Simulation summary

[r2SCAN+rVV10] ZrSnS₂Se₂ in #8 (remark: doubtful: it includes the strain energy of another functional's geometry): enthalpy of formation = -1.1 eV atom⁻¹
[PBEsol+D3(BJ)] CaCdZnTe₂Se in #5 (remark: doubtful: it includes the strain energy of another functional's geometry): enthalpy of formation = -0.6 eV atom⁻¹
[LDA] AgCu₂AsS₄ in #31 (remark: doubtful: it includes the strain energy of another functional's geometry): enthalpy of formation = -0.3 eV atom⁻¹
[r2SCAN+SOC] BaHfSbP in #8 (remark: doubtful: it includes the strain energy of another functional's geometry): enthalpy of formation = -1.1 eV atom⁻¹
[r2SCAN+rVV10] V₂SnPtS₈ in #156: enthalpy of formation = -0.8 eV atom⁻¹
[PBEsol] SrTiV2O8 in P-3m1: enthalpy of formation = -2.8 eV atom⁻¹
[MS-PBEl] TaAlF₆ in #225: enthalpy of formation = -2.6 eV atom⁻¹
[r2SCAN+D3(BJ)] KH₄WNS₄ in #82: enthalpy of formation = -0.7 eV atom⁻¹
[PBEsol] InGa₅TlSb₇ in #160: enthalpy of formation = 0.0 eV atom⁻¹
[HSE06] InGaPSb in #17: enthalpy of formation = -0.2 eV atom⁻¹
[PET-MAD-S 1.6 (machine-learned potential)] CaCl₂ (calcium chloride) in #225: enthalpy of formation = -2.7 eV atom⁻¹; vs expt.: CaCl2 (Pnnm): formation enthalpy = -795.4 kJ/mol (quoted from a thermochemical compilation)
[LDA] ZrS2 in Fd-3m: enthalpy of formation = -1.7 eV atom⁻¹; vs expt.: ZrS2 (P-3m1): formation enthalpy = -573 kJ/mol (powder, assessed value from the OECD NEA thermochemical review)
[PBEsol] La₂YC₃O₉F₃ in #38: enthalpy of formation = -2.8 eV atom⁻¹
[r2SCAN+D4] AgBeAs in #194: enthalpy of formation = 0.0 eV atom⁻¹
[PBEsol] TiRhPtAu in #47: enthalpy of formation = -0.6 eV atom⁻¹
[PBEsol] Hf₄RhAg in #123: enthalpy of formation = -0.4 eV atom⁻¹
[r²SCAN] K2MgGeTe4 in I-42m: enthalpy of formation = -0.9 eV atom⁻¹
[PBEsol] EuVNiAs₂ in #119: enthalpy of formation = -0.8 eV atom⁻¹
[r2SCAN-L] Ca8CoPt in Fm-3m: enthalpy of formation = -0.1 eV atom⁻¹
[LDA] K₄OBrI in #107 (remark: doubtful: it includes the strain energy of another functional's geometry): enthalpy of formation = -1.6 eV atom⁻¹
[AM05] Pb₃HgSe₂Te₂ in #156: enthalpy of formation = -0.3 eV atom⁻¹
[vdW-DF-cx] K₃AuC₄N₄ in #161: enthalpy of formation = -0.2 eV atom⁻¹
[r2SCAN+D3(BJ)] ZnIn₂Te₄ (zinc indium telluride) in #160: enthalpy of formation = -0.4 eV atom⁻¹
[r²SCAN] Fr₂MnI₆ in #225: enthalpy of formation = -1.2 eV atom⁻¹